Computed values

According to r2SCAN+U+rVV10, RbBiVI6 [P312] has a volume of 44.0 Å³/atom.
According to r2SCAN+rVV10, Ag3ReBr7 [Cm] has a volume of 28.3 Å³/atom.
According to r2SCAN, Ca4PtIn [C2/c] has a volume of 30.0 Å³/atom.
In experiments on C4H16I4N2O2Pb (P21/c), the volume is 14.02 Å³/atom (293 K, diffraction). According to r2SCAN+rVV10, monoclinic C4H16I4N2O2Pb [P2_1/c] has a volume of 13.6 Å³/atom.
According to r2SCAN, monoclinic Sc12C5O [C2/m] has a volume of 17.4 Å³/atom.
According to r2SCAN, cubic Rh2ScSb [Fm-3m] has a volume of 16.5 Å³/atom.
At the r2SCAN+rVV10 level, trigonal PuNdSbI2 [P3m1] shows a volume of 36.9 Å³/atom.
At the r2SCAN+rVV10 level, trigonal TaTeSe [P3m1] shows a volume of 24.6 Å³/atom.
Experiment gives Tb3SiBr3 (I4132) a volume of 26.93 Å³/atom (293 K, diffraction). At the r2SCAN+rVV10 level, cubic Tb3SiBr3 [I4_132] shows a volume of 27.1 Å³/atom.
According to r2SCAN, Pd3Al [P4/mbm] has a volume of 14.6 Å³/atom.
According to r2SCAN, cubic CrMoWV [F-43m] has a volume of 14.2 Å³/atom.
At the r2SCAN level, Ca4As2N [I4/mmm] shows a volume of 23.3 Å³/atom.